Simulation summary

crystal & space group & theory & remark & formation energy [eV per atom] & experiment \\
\hline
Cd2BaP2 & No. 139 & PET-MAD-S 1.6 (machine-learned potential) & - & -0.70 & - \\
BaSi & No. 62 & DFT-r2SCAN & - & -0.52 & BaSi (Cmcm): formation enthalpy -100.2 kJ/mol (powder, Knudsen effusion vapour pressures) \\
NbTi2Ru & No. 123 & DFT-r2SCAN & - & -0.40 & - \\
MgNiP & No. 187 & optB88-vdW & - & -0.56 & - \\
KNa4CuO2Se & No. 123 & MACE-MPA-0+D3(BJ) (machine-learned potential) & - & -1.20 & - \\
LiHfIrSi & F-43m & DFT (LDA) & - & -0.85 & - \\
LiICl2 & R-3m & rMS-RPBEl & doubtful: it relaxed to a cell whose proportions differ from the given one's by over 8% & -0.78 & - \\
W3MoC4 & Amm2 & BEEF-vdW & - & -0.17 & - \\